Simulation summary

Q: What does LDA give for ordered In0.5Ga0.25Al0.25Sb (P-4m2) (remark: without LO-TO splitting)?
A: The highest phonon wavenumber at q = 0 (without LO–TO splitting) is 317 cm⁻¹.

Q: What does SevenNet-0 (machine-learned potential) give for Si3C (P-4m2) (+2.4% biaxial strain in the (001) plane) (remark: doubtful: it relaxed to a cell whose proportions differ from the given one's by over 8%; without LO-TO splitting)?
A: The highest phonon wavenumber at q = 0 (without LO–TO splitting) is 591 cm⁻¹.

Q: What does r²SCAN give for antiperovskite La3InN (Pm-3m) (-1% biaxial strain in the (001) plane) (remark: without LO-TO splitting)?
A: The highest phonon wavenumber at q = 0 (without LO–TO splitting) is 311 cm⁻¹.

Q: What does PET-OMAD-S (machine-learned potential) give for ordered LiCl0.75Br0.25 (Cmmm) (uniaxial ε_[100] = -3%, ε⊥ = 0) (remark: without LO-TO splitting)?
A: The highest phonon wavenumber at q = 0 (without LO–TO splitting) is 419 cm⁻¹.

Q: What does MACE-MPA-0 (machine-learned potential) give for ordered KTa0.5Nb0.5S3 (Pmm2) (remark: without LO-TO splitting)?
A: The highest phonon wavenumber at q = 0 (without LO–TO splitting) is 444 cm⁻¹.

Task: estimate the PBEsol result for anatase TiO2 (I41/amd) (+4.5% shear strain between [110] and [001]) (remark: without LO-TO splitting).
Answer: highest phonon wavenumber at q = 0 (without LO–TO splitting) 622 cm⁻¹
Measurements on unstrained TiO2 (anatase, I41/amd) find a highest zone-centre phonon of 639 cm⁻¹ (powder, Raman).

Q: What does PBEsol give for yttrium sesquioxide (Y2O3) (P6/mmm) (starting from the P-62m structure) (remark: without LO-TO splitting)?
A: The highest phonon wavenumber at q = 0 (without LO–TO splitting) is 645 cm⁻¹.
Measurements on Y2O3 (Ia-3) find a highest zone-centre phonon of 592 cm⁻¹ (powder, Raman).

Task: estimate the MACE-MPA-0 (machine-learned potential) result for ordered Zr0.2Ti0.8N (R-3m) (remark: without LO-TO splitting).
Answer: highest phonon wavenumber at q = 0 (without LO–TO splitting) 560 cm⁻¹

Q: What does PBEsol give for NiMo (P-6m2) (remark: without LO-TO splitting)?
A: The highest phonon wavenumber at q = 0 (without LO–TO splitting) is 262 cm⁻¹.

Task: estimate the PET-OMat-S (machine-learned potential) result for LaYSc2O6 (P4/mmm) (remark: without LO-TO splitting).
Answer: highest phonon wavenumber at q = 0 (without LO–TO splitting) 803 cm⁻¹

Q: What does PBEsol give for a sheet of MoSSe (-2% biaxial strain in its plane) (remark: without LO-TO splitting)?
A: The highest phonon wavenumber at q = 0 (without LO–TO splitting) is 435 cm⁻¹.

Q: What does MACE-MPA-0 (machine-learned potential) give for CaY2FeO6 (R-3) (remark: without LO-TO splitting)?
A: The highest phonon wavenumber at q = 0 (without LO–TO splitting) is 507 cm⁻¹.

Q: What does MACE-MPA-0 (machine-learned potential) give for marcasite-type ruthenium diantimonide (remark: without LO-TO splitting)?
A: The highest phonon wavenumber at q = 0 (without LO–TO splitting) is 229 cm⁻¹.

Task: estimate the PBE result for zincblende aluminium arsenide (remark: without LO-TO splitting).
Answer: highest phonon wavenumber at q = 0 (without LO–TO splitting) 346 cm⁻¹
Experimentally, it has a highest zone-centre phonon of 363 cm⁻¹ (zinc blende, Raman).

Q: What does SevenNet-l3i5 (machine-learned potential) give for EuIn2Al2 (Imm2) (remark: without LO-TO splitting)?
A: The highest phonon wavenumber at q = 0 (without LO–TO splitting) is 285 cm⁻¹.

Task: estimate the GFN1-xTB (tight binding) result for LiHgC12 (P6/mmm) (remark: without LO-TO splitting).
Answer: highest phonon wavenumber at q = 0 (without LO–TO splitting) 1427 cm⁻¹